DFT results

molybdenite (MoS₂) [P6₃/mmc] by rev-vdW-DF2 -> atomic volume 17.9 Å3/atom; vs lab value: volume = 17.86 Å³/atom (diffraction)
Cu₅GaO₄ [P4/mmm] by DFT (r2SCAN) -> atomic volume 11.0 Å3/atom
BaLa₃As₃S [P4/mmm] by DFT (r2SCAN) -> atomic volume 30.5 Å3/atom
Mn₂PtAl [Pnma] by DFT (r2SCAN) -> atomic volume 14.3 Å3/atom
CsFe12Si16O48 [C2] by r2SCAN+U+rVV10 -> atomic volume 12.8 Å3/atom
SrV₃Si₂ [P4/mmm] by DFT (r2SCAN) -> atomic volume 16.6 Å3/atom
PmScSiO₅ [P2₁/c] by DFT (r2SCAN) -> atomic volume 12.2 Å3/atom
CaAl₂O₄ [Cmcm] by DFT (r2SCAN) -> atomic volume 9.5 Å3/atom; vs lab value: CaAl2O4 (P21/c): volume = 12.76 Å³/atom (diffraction)
Li₂Sc₄HfV₂N₈ [P3m1] by DFT (r2SCAN) -> atomic volume 10.3 Å3/atom
Sn₃Si [P1̄] by DFT (r2SCAN) -> atomic volume 31.1 Å3/atom
BaMnCrO6 [P21/m] by r2SCAN+U -> atomic volume 14.2 Å3/atom
MnFe6(PO4)8 [Pm] by r2SCAN+U -> atomic volume 11.5 Å3/atom